Crystal, Symmetry, Method, Result, measured
MgZr3Ru2, P4/mmm, DFT-r2SCAN, bare plasma frequency ω_pl 2.76 eV; √⟨v_F²⟩ 4.56 ×10⁵ m/s; product of electrical resistivity ρ and carrier mean free path λ 32.9 ×10⁻¹⁶ Ω m²; lowest free-carrier plasma energy 2.73 eV; highest plasma frequency ω_p in any direction 2.78 eV; product of resistivity and electron mean free path along the most favourable axis 29.8 ×10⁻¹⁶ Ω m², -
Pd5AgGe, P4/mmm, DFT-r2SCAN, mean Bader charge on palladium atoms -0.15 e; mean Bader charge on silver atoms 0.15 e; mean Bader charge on germanium atoms 0.61 e, -
Rh3Cu4, I4/mmm, DFT-r2SCAN, magnetic moment per atom 0.0 μ_B/atom, -
HgBr, I4/mmm, r2SCAN+rVV10, average volume per atom 30 Å^3/atom, volume 30.00 Å³/atom (diffraction)
Sr2V2O7, Cmc2_1, r2SCAN + SOC, SOC-induced valence-band spin splitting 0.00 meV; magnitude of the conduction-band spin splitting 0.00 meV, -
SrIn2Sn2, I4/mmm, DFT-r2SCAN, D(E_F) 0.36 per eV per atom, -
CoTe2O5, Pnma, r2SCAN+U, m_e* 1.60 m0, -
Mn7Al12, P-1, DFT-r2SCAN, mean Bader charge on manganese atoms -1.21 e; mean Bader charge on aluminum atoms 0.71 e, -
AgAuSe2, C2/m, DFT-r2SCAN, interband contribution to ε_2 at 0.5 eV 0.00; interband contribution to ε_2 at 0.75 eV 0.65; interband contribution to ε_2 at 1 eV 9.4; interband contribution to ε_2 at 1.25 eV 20; interband contribution to ε_2 at 1.5 eV 28; interband contribution to ε_2 at 2 eV 17, -
Y2Cu16Zn, R3m, DFT-r2SCAN, mean Bader charge on yttrium atoms 1.77 e; mean Bader charge on copper atoms -0.23 e; mean Bader charge on zinc atoms 0.17 e, -
Co3ZnAl4, P4/mmm, DFT-r2SCAN, interband contribution to ε_2 at 3 eV 13; interband contribution to ε_2 at 5 eV 12, -
Ta6W, R-3, DFT-r2SCAN, mean Ta Bader volume 17.3 Å3; mean W Bader volume 19.7 Å3, -
C10H10N8Ni, P-1, r2SCAN+rVV10, average volume per atom 10 Å^3/atom, -
MgAuZn2, Pmmn, DFT-r2SCAN, ΔE_f -0.3 eV atom⁻¹, -
VCr4Al, P4/mmm, DFT-r2SCAN, smallest chromium–chromium separation d_min 2.52 Å; V–Cr nearest-neighbor distance 2.60 Å; Cr–Al nearest-neighbor distance 2.64 Å, -
InAlSn, F-43m, DFT-r2SCAN, unscreened free-electron (Drude) plasma energy 4.15 eV; lowest plasmon energy 12.59 eV; plasmonic quality factor −ε_1/ε_2 at 633 nm 2.6; solar-weighted absorptance of an optically thick sample 16 %; visible transmittance T_vis at a film thickness of 10 nm 27 %; average interband dielectric loss factor ε″ over the 800–2500 nm band 94, -
HfZrTiNi2Pd2As4, Pm, DFT-r2SCAN, mean Bader charge on hafnium atoms 1.70 e; mean Bader charge on zirconium atoms 1.64 e; mean Bader charge on titanium atoms 1.49 e; mean Bader charge on nickel atoms -0.20 e; mean Bader charge on palladium atoms -0.45 e; mean Bader charge on arsenic atoms -0.88 e, -
HgMnSe2, R-3m, r2SCAN+rVV10, CIE L* 72; a* 1; b* 1; CIELAB chroma C* 1, -
Mg6RhZn, I4/mmm, DFT-r2SCAN, Mg–Rh nearest-neighbor distance 2.73 Å; Mg–Zn nearest-neighbor distance 2.73 Å; smallest magnesium–magnesium separation d_min 3.05 Å, -
Y5Pt2In, I4/mcm, DFT-r2SCAN, Y–Pt nearest-neighbor distance 2.92 Å; Y–In nearest-neighbor distance 3.33 Å, -
LaCu4In, F-43m, DFT-r2SCAN, average volume per atom 17 Å^3/atom, -
V7Os, I4/mmm, DFT-r2SCAN, ΔE_f -0.2 eV atom⁻¹, -
KPd2O3, R-3m, DFT-HSE06, calculated band gap E_g 1.8 eV, -
Ta3CoRu2, Cmmm, DFT-r2SCAN, bare plasma frequency ω_pl 3.46 eV; √⟨v_F²⟩ 3.15 ×10⁵ m/s; product of electrical resistivity ρ and carrier mean free path λ 14.1 ×10⁻¹⁶ Ω m²; lowest free-carrier plasma energy 2.62 eV; highest plasma frequency ω_p in any direction 3.83 eV; product of resistivity and electron mean free path along the most favourable axis 11.3 ×10⁻¹⁶ Ω m², -